crystal	space group	system	theory	remark	result	lab value
ScPb2NbO6	Pmm2	[010] axis strained uniaxially by +1.6%	TPSS	-	elastic strain energy 1.806 meV per atom; uniaxial stress σ (positive in tension) 2.839 GPa	-
GeSi3O8	Pmmm	+2.25% shear strain between [001] and [100]	GGA-PBE	without LO-TO splitting	highest-frequency Γ mode without LO–TO splitting 890 1/cm	-
PbHgS2	P3m1	-	GGA-PBEsol	-	volume per atom 30 Å³ per atom	-
Cu4AuAgSn4	Pm	-	DFT-LDA	-	average Cu-site bond length (11 nearest neighbors) 2.765 Å	-
WMo3N4	P-6m2	+1.2% shear strain between [11-20] and [1-100]	revPBE	-	mean density of states in a window of roughly ±0.2 eV centred on EF 0.360 states/eV per atom	-
MgZnSe2	P3m1	-	GGA-PBEsol	-	orientationally averaged effective hole mass (harmonic average) 0.387 mₑ; G_Hill 18.19 GPa; E_VRH 49.26 GPa; C11 82.02 GPa; C12 45.43 GPa	-
IrCu7	P4/mmm	+1.5% uniaxial strain along [110]	SevenNet-l3i5 (machine-learned potential)	-	volume per atom 12 Å³ per atom	-
Ni6InAs	P4/mmm	+2.4% (100) biaxial strain	GGA-PBE	doubtful	mean density of states in a window of roughly ±0.2 eV centred on EF 0.639 states/eV per atom	-
HfAs	Fm-3m	-	GGA-PBE	-	calculated density 10.53 g/cm3; average nearest-neighbor distance ⟨dNN⟩ 2.714 Å; length of lattice vector a 5.427 Å; average As-site bond length (6 nearest neighbors) 2.714 Å	-
Sc2Ge2O5	P-3m1	-	rev-vdW-DF2	-	length of lattice vector a 3.256 Å; c-axis length 12.83 Å; calculated density 4.442 g/cm3; average nearest-neighbor distance ⟨dNN⟩ 2.202 Å	-
Zr4WC5	R-3m	-	GGA-PBE	-	volume per atom 12 Å³ per atom	-
HfNbTi2O8	Cmm2	+2% [100] uniaxial strain, lateral dimensions fixed	GGA-PBEsol	-	calculated bandgap energy 0.0 eV	-
SnC	F-43m	on the lattice of WC	GGA-PBEsol	without LO-TO splitting	highest-frequency Γ mode without LO–TO splitting 751 1/cm	-
Fe3Co2	I4/mmm	+1.5% (001) biaxial strain	GGA-PBEsol	-	calculated bandgap energy 0.0 eV	-
Rb4KFe3O6	I-42d	-	PBE+U	-	volume per atom 20 Å³ per atom	-
NbW2Mo3	Cmm2	+3% (010) biaxial strain	r2SCAN+rVV10	-	mean density of states in a window of roughly ±0.2 eV centred on EF 0.488 states/eV per atom	-
PbSiCl6	C2	-	MACE-MPA-0+D3(BJ) (machine-learned potential)	-	enthalpy of formation -1.2 eV/atom	-
lead metastannate	P4mm	under 4 GPa pressure	HSE06 hybrid DFT	-	calculated bandgap energy 3.0 eV	PbSnO3 (Fd-3m) at ambient pressure: band gap 2.8 eV (powder, UV-vis diffuse reflectance)
WSeTe	P-6m2	-	vdW-DF2	-	calculated bandgap energy 0.1 eV	-
Ca2NiSn2O7	P-421m	-	PBE+U	-	maximum local spin moment 1.770 μB	-
BiSbO2Te2	Cmmm	under 6 GPa pressure	optB88-vdW	-	volume per atom 23 Å³ per atom	-
Ca3PbF8	Cmmm	+3% biaxial strain in the (001) plane, other dimensions held	HSE06@PBE	-	calculated bandgap energy 6.4 eV	-
collapsed tetragonal Ca122	I4/mmm	-	PET-OMat-S (machine-learned potential)	without LO-TO splitting	highest-frequency Γ mode without LO–TO splitting 309 1/cm	-
HfTiN2	P-3m1	-	GGA-PBE	-	volume per atom 11 Å³ per atom	-